Q: What does PET-OMat-S (machine-learned potential) give for orthorhombic B4PAs2Sb in Pmm2 (-0.5% equibiaxial strain in (100))?
A: The Tr(κL)/3 at 300 K is 188.2 W m-1 K-1 and the κl,avg (300 K, no isotope scattering) is 216.7 W m-1 K-1.

Q: What does WC give for orthorhombic PtRb2S2 in Immm?
A: The atomic volume is 25.7 Å^3/atom.
As measured, it has a volume of 26.33 Å³/atom (diffraction).

Q: What does GFN1-xTB (tight binding) give for tetragonal Ag2BeBr4 in I-42m?
A: The lowest q = 0 optical phonon frequency ν_opt (minus sign if imaginary) is 30.49 cm-1.

Task: estimate the SevenNet-l3i5 (machine-learned potential) result for cubic AlAgPtCu in F-43m.
Answer: ΔEf -0.29 eV per atom

Q: What does r2SCAN+SOC give for γ''-NbNi3 in I4/mmm (-0.5% uniaxial strain along [110])?
A: The N(E) within ~0.2 eV of EF is 0.397 states/eV per atom, the average Fermi velocity is 4.206 10⁵ m/s, the strain energy Es is 0.256 meV/atom and the stress along the uniaxial loading direction (positive for tension) is -1.410 GPa.

Q: What does DFT-PBEsol give for tetragonal AlZnPd2 in P4/mmm?
A: The ΔEf is -0.75 eV per atom.

Q: What does DFT (r2SCAN) give for triclinic Hg3ZnPt4Hf4 in P-1?
A: The mean Hg–neighbor distance (12 nearest neighbors) is 3.000 Å.

Task: estimate the PBEsol+DMFT result for tetragonal FeYSi in P4/nmm.
Answer: largest persistent d-electron local moment in the paramagnet 0.255 μB, maximum short-time (τ = 0) d-shell moment 1.694 μB and quasi-particle mass in units of the bare band mass 1.241

Q: What does DFT (r2SCAN) give for cubic ZrSr6O8 in Fm-3m?
A: The electron effective mass is 0.53 m_e.

Task: estimate the r2SCAN+SOC result for V2GeC in P63/mmc.
Answer: atomic volume 11.7 Å^3/atom

Task: estimate the DFT-PBEsol result for tetragonal AlIn2ScN4 in I-4.
Answer: Debye temperature from elastic constants 458.8 K

Q: What does DFT (r2SCAN) give for rhombohedral AlInSb2 in R3m?
A: The theoretical energy band gap is 0.78 eV.

Task: estimate the vdW-DF result for monoclinic Au2KCs3P2 in Pm.
Answer: ΔEf -0.63 eV per atom

Q: What does r2SCAN+rVV10 give for tetragonal Si3Ge2Sn in I-4m2 (uniaxial [001] strain of -3.6%)?
A: The strain energy Es is 9.518 meV/atom and the stress along the uniaxial loading direction (positive for tension) is -3.478 GPa.

Q: What does revTPSS give for Ag3AuTeSe in R3 (+0.8% biaxial strain in the (0001) plane)?
A: The atomic volume is 23.4 Å^3/atom.

Task: estimate the DFT (r2SCAN) result for triclinic PbSnCd2PSb3 in P1 (remark: without LO-TO splitting).
Answer: maximum zone-center phonon frequency (no LO-TO splitting) 296 cm-1